Calculated properties

formula, symmetry, case, functional, remark, result, measured
ordered Hf0.5Ti0.5O2, P-4m2, keeping the HfZrO4 lattice, HSE06, -, calculated smallest direct gap 3.671 eV, -
YTaO4, P-4m2, -, PBE, -, calculated smallest direct gap 2.885 eV, YTaO4 (C2/c): band gap = 5.0 eV (transmittance)
AlBN2, P-3m1, -, rev-vdW-DF2, -, energy of formation -0.53 eV per atom, -
InAlAsSb, R3m, at 1 GPa, PBE, -, lattice constant a 4.356 Å; lattice constant c 21.23 Å; density 4.835 g/cm³; mean distance to the nearest neighbour 2.566 Å; shortest distance from Al to its first shell of neighbours 2.466 Å; longest distance from Al to its first shell of neighbours 2.667 Å, -
ordered CdS0.5Se0.5, P3m1, -, PET-MAD-S 1.6 (machine-learned potential), without LO-TO splitting, top optical phonon 291 cm⁻¹, -
Ni, -, -, LDA, -, density of states within about 0.2 eV of the Fermi level 1.632 states/eV per atom; mean Fermi velocity 2.898 10⁵ m/s; spin polarisation near the Fermi level -79.00 %; largest spin moment on one atom 0.615 μB, "ordered moment = 0.6 μB (for Ni, reduced to saturation at 0 K)"
K2MoCl6, Fm-3m, -, LDA, -, energy of formation -1.59 eV per atom, "formation enthalpy = -1475 kJ/mol, or -1.699 eV/atom (single crystal, 298 K)"
NaMgBO3, C2/c, -, LAK, -, calculated smallest direct gap 4.751 eV, -